DFT results

With PET-OMat-S (machine-learned potential), we obtain for Mn3CoPdNi in P4mm a lowest optical-branch frequency at the BZ center (negative for an imaginary mode) of 109.6 1/cm.
Calculations on HgZnSeTe in P3m1 with WC yield a heat of formation of -0.3 eV per atom.
With DFT-PBE, we obtain for HfTa2NbSi4 in Pmm2 a near-Fermi-level density of states (DOS, window half-width ≈ 0.2 eV) of 0.464 states/eV per atom.
With DFT-r2SCAN, we obtain for fcc Pd a total DOS at the Fermi energy of 2.270 states/eV per atom and a mean magnitude of the group velocity on the Fermi surface of 2.784 10⁵ m/s.
With MACE-MPA-0 (machine-learned potential), we obtain for W5Ge4Si6 in Cm a heat of formation of -0.2 eV per atom.
Calculations on Hf2V in P-3m1 (+2% (0001) biaxial strain, out-of-plane dimension fixed) with SevenNet-0 (machine-learned potential) (remark: doubtful: it relaxed to a cell whose proportions differ from the given one's by over 8%) yield an E(ε) − E(0) of 11.76 meV per atom and a mean biaxial stress (tension positive) of 4.616 GPa.
With DFT-PBEsol, we obtain for MgAgInSn in F-43m a computed band gap of 0.0 eV.
With PBE+D3, we obtain for cubic RbPbI3 a mean atomic volume of 50 A^3/atom.
Calculations on Zn2PH in P-6m2 (at 2 GPa) with DFT-PBEsol yield a mean atomic volume of 15 A^3/atom.
With GFN1-xTB (tight binding), we obtain for InGaAlP3 in Imm2 ((001)-plane biaxial strain: +1%) an E(ε) − E(0) of 1.325 meV per atom and a mean biaxial stress (tension positive) of 0.910 GPa.
With PET-OMAD-S+D3(BJ) (machine-learned potential), we obtain for Ga2TeSe in R3m a heat of formation of -0.4 eV per atom.
With RPBE, we obtain for GaScO3 in R32 (remark: doubtful: it includes the strain energy of another functional's geometry) a heat of formation of -2.5 eV per atom.
Calculations on TiSiO4 in Cmmm (-1.5% biaxial strain in the (001) plane) with DFT-PBEsol yield an E(ε) − E(0) of 6.376 meV per atom and a mean biaxial stress (tension positive) of -7.325 GPa.
Calculations on NbMoSe4 in Cm (+0.75% uniaxial strain along [100]) with rev-vdW-DF2 yield a mean atomic volume of 21 A^3/atom.
With PBE+D3(BJ), we obtain for ZnO in F-43m a bulk modulus B of 136 GPa. In the lab, ZnO (P63mc) shows a bulk modulus of 141.4 GPa.
With DFT-PBEsol, we obtain for TaNb2MoCo8 in P3m1 a computed band gap of 0.0 eV.
With MS2, we obtain for Ga3Al3As2Sb4 in Cm an electron band mass of 0.15 m0.
With DFT-PBEsol, we obtain for ZrNb5CN5 in P4mm (uniaxially strained by +1.6% along [001]) an a-axis length of 3.109 Å, a lattice constant c of 13.50 Å, a ρ of 8.115 g/cm3, an average nearest-neighbour interatomic distance of 2.192 Å, a min. C–1NN distance of 2.167 Å and a longest C bond length in the first coordination shell of 2.200 Å.
Calculations on BaBiO2I in Cmcm with SevenNet-0 (machine-learned potential) (remark: without LO-TO splitting) yield a highest optical phonon frequency at Γ of 537 1/cm.
Calculations on ω-Ti ((11-20)-plane biaxial strain: +1.6%) with DFT-PBEsol yield a mean atomic volume of 17 A^3/atom. As measured, unstrained Ti (P63/mmc) has a volume of 17.66 Å³/atom (diffraction).
Calculations on InScSe2 in I4/mcm (with the lattice vectors of InGaSe2) with DFT (LDA) yield an average nearest-neighbour interatomic distance of 2.673 Å and an average Sc-site bond length (4 nearest neighbors) of 2.528 Å.
Calculations on SnPb3CGe3 in Cm with SevenNet-0 (machine-learned potential) yield a mean atomic volume of 29 A^3/atom.
Calculations on Sc3In2GaN6 in P3m1 with PET-OMAD-S (machine-learned potential) yield a mean atomic volume of 11 A^3/atom.
With GFN1-xTB (tight binding), we obtain for SiGe in P-6m2 a mean atomic volume of 23 A^3/atom.